Computed values

[GGA-PBEsol] rock-salt ZnO: volume = 10 Å3/atom [experimental value: ZnO (P63mc): volume 11.90 Å³/atom (298 K, diffraction)]
[EAM (force field)] W₂TaTi (space group P4/mmm): frequency of the lowest Γ-point optical mode (negative values denote imaginary frequencies) = 101.0 1/cm
[HSE06@PBE] ordered ZnTe₀.₂₅Se₀.₇₅ (space group P4̄3m): theoretical VBM–CBM gap = 2.0 eV
[BLYP] D019 InTi₃ (remark: doubtful): density of states N(E) averaged over approximately E_F ± 0.2 eV = 0.888 states/eV per atom